[DFT-PBEsol] 8H-carborundum, +3% biaxial strain in the (0001) plane (remark: without LO-TO splitting): highest Γ-point phonon frequency = 916 1/cm; vs expt.: unstrained SiC (3-layer polytype, F-43m): highest zone-centre phonon 795 cm⁻¹ (Raman)
[DFT-PBEsol] BiRu2AsO6 [#146] (remark: without LO-TO splitting): highest Γ-point phonon frequency = 599 1/cm
[PBE+D3(BJ)] alpha-lithium metagallate [#166] (remark: without LO-TO splitting): highest Γ-point phonon frequency = 563 1/cm
[DFT-PBEsol] wurtzite CdSe [P63mc], +0.75% biaxial strain in the (0001) plane (remark: without LO-TO splitting): highest Γ-point phonon frequency = 184 1/cm
[DFT-r2SCAN] AgInAsCl [#156] (remark: without LO-TO splitting): highest Γ-point phonon frequency = 236 1/cm
[GFN1-xTB (tight binding)] PtMoSe4 [#10] (remark: doubtful: it relaxed to a cell whose proportions differ from the given one's by over 8%; without LO-TO splitting): highest Γ-point phonon frequency = 221 1/cm
[PET-MAD-S 1.6 (machine-learned potential)] TaVS5 [#107] (remark: without LO-TO splitting): highest Γ-point phonon frequency = 467 1/cm
[PBEsol+D3] AuAlSe2 [#194] (remark: without LO-TO splitting): highest Γ-point phonon frequency = 414 1/cm
[SevenNet-0 (machine-learned potential)] indium mononitride (remark: without LO-TO splitting): highest Γ-point phonon frequency = 532 1/cm; vs expt.: InN (F-43m): highest zone-centre phonon 457 cm⁻¹ (film, Raman scattering)
[DFT-PBE] nickel monosilicide [#59], +0.75% biaxial strain in the (001) plane (remark: without LO-TO splitting): highest Γ-point phonon frequency = 402 1/cm; vs expt.: NiSi (Pnma): highest zone-centre phonon 398 cm⁻¹ (film, Raman scattering at room temperature)
[rev-vdW-DF2] PbCdBr4 [P2/m] (remark: without LO-TO splitting): highest Γ-point phonon frequency = 146 1/cm
[CHGNet 0.3.0 (machine-learned potential)] ZrBeSi [#194], -0.75% biaxial strain in the (10-10) plane (remark: without LO-TO splitting): highest Γ-point phonon frequency = 492 1/cm
[DFT-PBE] WSSe, nanosheet (remark: without LO-TO splitting): highest Γ-point phonon frequency = 411 1/cm
[DFT-PBE] ordered CdHf0.5Zr0.5O3 [#123] (remark: without LO-TO splitting): highest Γ-point phonon frequency = 776 1/cm
[DFT-PBE] vacancy-ordered double perovskite rubidium hexachlorotellurate(IV), -2.4% biaxial strain in the (001) plane (remark: without LO-TO splitting): highest Γ-point phonon frequency = 281 1/cm; vs expt.: unstrained Rb2TeCl6 (Fm-3m): highest zone-centre phonon 300 cm⁻¹ (powder, Raman)
[PET-MAD-S 1.6+D3(BJ) (machine-learned potential)] Cs4BiTaH12 [#164] (remark: without LO-TO splitting): highest Γ-point phonon frequency = 1740 1/cm
[PET-OMat-S (machine-learned potential)] Rb2SrPbBr6 [#14] (remark: without LO-TO splitting): highest Γ-point phonon frequency = 140 1/cm
[DFT-PBEsol] As2Te3, sheet, -0.8% biaxial strain in its plane (remark: without LO-TO splitting): highest Γ-point phonon frequency = 213 1/cm
[DFT-PBE] CsCl-type CsBr [Pm-3m] (remark: without LO-TO splitting): highest Γ-point phonon frequency = 55 1/cm; vs expt.: highest zone-centre phonon 76.39 cm⁻¹ (measured phonon dispersion)
[PET-OMat-S+D3(BJ) (machine-learned potential)] Ga2B2AsPSb2 [#6] (remark: without LO-TO splitting): highest Γ-point phonon frequency = 586 1/cm
[vdW-DF-cx] NbVSi2 [Immm] (remark: without LO-TO splitting): highest Γ-point phonon frequency = 414 1/cm
[SevenNet-0 (machine-learned potential)] Y4ZnN4O [#215] (remark: without LO-TO splitting): highest Γ-point phonon frequency = 609 1/cm
[DFT-PBE] ordered Hg0.5Zn0.5Te [#160] (remark: without LO-TO splitting): highest Γ-point phonon frequency = 162 1/cm
[PET-OMat-S (machine-learned potential)] TaMoO4 [#109] (remark: doubtful: it relaxed to a cell whose proportions differ from the given one's by over 8%; without LO-TO splitting): highest Γ-point phonon frequency = 797 1/cm